First-principles data

| compound | method | average volume per atom [Å³ per atom] | measured |
|---|---|---|---|
| orthorhombic cobalt monophosphide | PBEsol | 11.1 | volume = 11.66 Å³/atom (diffraction) |